r2SCAN+D3(BJ) run on monoclinic CaAl2SiO6 (No. 9), point defect Cd_Al (4-fold site), site fraction 1/8 (remark: doubtful: it includes the strain energy of another functional's geometry) finished: energy of substitution = 8.67 eV
r2SCAN+D3(BJ)-ATM run on rhombohedral V2AlC (No. 160) finished: electronic density of states near the Fermi level (within about 0.2 eV) = 0.521 states/eV per atom, avg. Fermi velocity v_F = 3.374 10⁵ m/s
DFT-PBEsol run on tetragonal Sc5Sn2Sb (No. 140), point defect V_Sc^{×} (14-fold site), cell size N_atoms = 32 (remark: doubtful: the average over energy may be far from the value at the Fermi level itself, and can even change the other way) finished: electronic density of states near the Fermi level (within about 0.4 eV) = 1.050 states/eV per atom
rev-vdW-DF2 run on monoclinic HfSe3 (No. 11), point defect B_Se (site 3 of 3), site fraction 1/24 (remark: doubtful: it includes the strain energy of another functional's geometry) finished: energy of substitution = 3.79 eV
DFT-HSE06 run on trigonal TaMo3Se6Te2 (No. 156), point defect Bi_Se (site 1 of 6), site fraction 1/18 (remark: doubtful: the run may have ended in a false, metastable or unconverged electronic or spin state) finished: net spin magnetisation per cell = 1.075 μ_B, maximum site-projected spin moment = 0.141 μ_B
optB88-vdW run on (001) orthorhombic Ti3Ga surface (No. 59), slab thickness = 10.2 Å finished: electronic density of states near the Fermi level (within about 0.2 eV) = 1.026 states/eV per atom
rev-vdW-DF2 run on tetragonal Hf2NbTe2 (No. 139), free-standing 2D crystal, 2 layers thick finished: WF = 4.12 eV
DFT (LDA) run on Cu6BiO8 (Fm-3m), neutral O interstitial, 30-atom cell finished: electronic density of states near the Fermi level (within about 0.4 eV) = 0.606 states/eV per atom
DFT-r2SCAN run on monoclinic AlGa3As3Sb (No. 8) finished: harmonic average of the effective mass of holes over crystal directions = 0.157 mₑ, E_mix (ref. Ga4As3Sb and Al4As3Sb, both Pm) = 1.826 meV per atom
r2SCAN+rVV10 run on Cu2MoTe4 (I-4) finished: lattice constant a = 5.726 Å, c-axis length = 11.77 Å
SevenNet-0+D3(BJ) (machine-learned potential) run on tetragonal CdHgS2 (No. 122), point defect V_S^{×}, 32-atom supercell, referenced to the pure elements finished: defect formation energy = 1.78 eV
DFT-PBEsol run on monoclinic Eu2O3 (No. 12) finished: electronic density of states near the Fermi level (within about 0.4 eV) = 1.925 states/eV per atom, electron spin polarization in an energy window around E_F = 100 %, maximum site-projected spin moment = 6.090 μ_B
DFT-PBEsol run on monoclinic PbGe3O8 (No. 3) finished: heat of formation = -1.50 eV atom⁻¹
PET-OMat-S+D3(BJ) (machine-learned potential) run on monoclinic Zr2S3Se (No. 12) finished: heat of formation = -1.58 eV atom⁻¹
r2SCAN+D3(BJ)-ATM run on trigonal Ga4NP2Sb (No. 156) finished: theoretical bandgap energy = 0.00 eV
DFT-PBEsol run on orthorhombic Y2Cu2Ga (No. 71) finished: lowest optical-branch frequency at the BZ center (negative for an imaginary mode) = 109.0 1/cm
DFT-r2SCAN run on orthorhombic Ir2Ni5Ga (No. 69) (remark: without LO-TO splitting) finished: highest-frequency Γ mode without LO–TO splitting = 260 1/cm
DFT-PBEsol run on Mo2RuNi, slab model of the (100) surface, approximately 8 Å in thickness, {110}-oriented in the parent tetragonal frame, copper in place of the outermost nickel finished: electronic density of states near the Fermi level (within about 0.2 eV) = 0.957 states/eV per atom
PBEsol+DMFT run on cubic Pt7Sn (No. 225), point defect Pd_Pt (next to 12 Pt), site fraction 1/28 finished: largest long-lived d-shell local moment in the paramagnetic state = 0.086 μ_B, largest instantaneous d-shell magnetic moment = 0.789 μ_B
DFT-HSE06 run on rhombohedral BaCa (No. 166), point defect N_i^{×}, supercell of 32 atoms, under calcium-rich conditions (remark: doubtful: it includes the strain energy of another functional's geometry) finished: defect formation energy = -1.45 eV
DFT-PBEsol run on Sc3Fe4Ge2Si2 (Immm), neutral Sc-on-Ge antisite, 33-atom cell, from the pure elements (remark: not the ground state) finished: defect formation energy = 2.22 eV
DFT-r2SCAN run on NiPt, slab model of the (001) surface, ≈8 Å thick, Ni → Ru substitution at the outermost Ni sites finished: electron spin polarization in an energy window around E_F = -44.19 %, maximum site-projected spin moment = 1.987 μ_B
HSE06+D3(BJ) run on monoclinic AsP (No. 11) finished: theoretical bandgap energy = 0.00 eV; vs lab value: P0.5As0.5 (alloy, Cmce): band gap 0.26 eV (absorption edge from polarised infrared reflection)
r2SCAN+rVV10 run on (010) orthorhombic NbWMo2 surface (No. 71), slab thickness = 9.0 Å finished: surface energy γ = 3.29 J/m²